Computed values

Q: What does HSE06 give for La2PtPdP2 [P-6m2] (-2% biaxial strain parallel to (0001))?
A: The V/N is 20.5 Å³/atom.

Task: estimate the rVV10 result for CaMgVI6 [P312].
Answer: lowest optical-branch frequency at the BZ center (negative for an imaginary mode) 43.33 cm⁻¹

Q: What does HSE06 give for ScBiS3 [R3c] (-1.6% uniaxial strain along [1-100])?
A: The calculated lowest direct band-gap energy E_dir is 2.429 eV, the total energy per atom referenced to zero strain is 1.255 meV per atom and the uniaxial tensile stress (negative in compression) is -1.064 GPa.

Q: What does PBEsol give for NaYRuH6 [F-43m]?
A: The static dielectric constant ε0 is 12.1.

Q: What does HSE06 give for Mo5RuRhAl [Pmm2]?
A: The ΔEf is -0.14 eV atom⁻¹.

Q: What does HSE06 give for Ti2ZrC3 [Immm]?
A: The ΔEf is -0.94 eV atom⁻¹.

Q: What does PET-MAD-S 1.6 (machine-learned potential) give for LaScO3 [P-6m2]?
A: The V/N is 18.6 Å³/atom.
When LaScO3 (Pnma) is measured, the volume is 13.31 Å³/atom (diffraction).

Task: estimate the r2SCAN result for MgAg2Te2 [P-3m1].
Answer: ρ_calc 6.523 g/cm3, avg. NN distance rNN 2.879 Å, lattice constant a 4.407 Å, length of lattice vector c 7.495 Å and mean bond length between the Mg site and its 6 nearest neighbours 3.001 Å

Task: estimate the PBEsol result for CdSc2InN [P4/mmm].
Answer: ΔEf -0.75 eV atom⁻¹

Task: estimate the LDA result for rock-salt GaTe [Fm-3m] (+6.75% [001]/[110] shear strain) (remark: doubtful).
Answer: total energy per atom referenced to zero strain 7.262 meV per atom

Task: estimate the PBEsol result for Ta4Mo [C2/m].
Answer: V/N 17.1 Å³/atom

Task: estimate the HISS result for CaLaSi2 [Cmcm].
Answer: calculated bandgap 0.00 eV

Task: estimate the revTPSS result for NaGaGeO4 [I-4].
Answer: calculated lowest direct band-gap energy E_dir 3.747 eV

Task: estimate the r2SCAN+SOC result for CsKAgAs [Ama2].
Answer: ΔEf -0.47 eV atom⁻¹

Task: estimate the LDA result for BeHg2TeSe2 [Cmc2_1] (remark: doubtful: it includes the strain energy of another functional's geometry).
Answer: ΔEf -0.28 eV atom⁻¹

Q: What does PBEsol give for Ti2Cr2C3 [C2/m]?
A: The bulk elastic modulus is 224 GPa.